Simulation summary

compound, space group, system, measured, functional, remark, result
monoclinic Al₃Sc₂YN₆, P2/m, -, -, PBE, -, calculated VBM–CBM gap 0.78 eV
Al3Ga3As4Sb2, Cm, -, -, r2SCAN, -, "calculated direct gap Eg,dir 1.068 eV"
orthorhombic HgCd₇Se₆Te₂, Amm2, "As_Se (site 4 of 4), on 1 of 12 sublattice sites", -, PBEsol, -, energy of substitution 1.91 eV
In3AlP4, I-42m, -, -, PBEsol, -, heat of formation -0.30 eV per atom
CuPtZr₂, -, "film, in (110) orientation,, thickness ≈ 9 Å, Li substituted for the outermost Cu", -, PBE, -, E_vac − EF 3.80 eV
(001) B1 aluminum nitride surface, -, 10.1 Å thick film, "AlN (F-43m): smallest direct gap = 5.93 eV (film, spectroscopic ellipsometry)", HSE06@PBE, -, "calculated direct gap Eg,dir 4.450 eV"
rhombohedral AlGaO₃, R32, -, "AlGaO3 (alloy, R-3c): band gap = 6.45 eV (film, XPS energy-loss onset)", r2SCAN, -, calculated largest eigenvalue gap in the neighborhood of the Fermi level 4.962 eV; calculated HOMO-LUMO gap 4.962 eV
tetragonal niobium dioxide, I4₁/a, "V_Nb⁰, oxygen-rich, 24 atoms/cell", -, rSCAN, doubtful: it includes the strain energy of another functional's geometry, defect formation energy -5.62 eV
cubic cobalt, Fm3̄m, -, "a = 3.55 Å (β, fcc), density = 8.7 g/cm³ (β, fcc (A1), 291 K)", PBE, -, a-axis length 3.517 Å; mass density 8.999 g/cm³; mean nearest-neighbor separation 2.487 Å; average bond length from Co to its 12 closest atoms 2.487 Å
AlSc4N5, R-3m, "neutral N vacancy (site 3 of 3), 40-atom cell, from the pure elements", -, PBE, -, defect formation energy 3.48 eV
rhombohedral AlInCdO₄, R3m, "Ge_Al, on 1 of 4 sublattice sites", -, vdW-DF2, doubtful: it includes the strain energy of another functional's geometry, energy of substitution 4.99 eV
zinc-blende silicon carbide, -, "C_Si⁰, carbon-rich, 54 atoms/cell", -, PBEsol+D3(BJ), doubtful: it includes the strain energy of another functional's geometry, defect formation energy 3.61 eV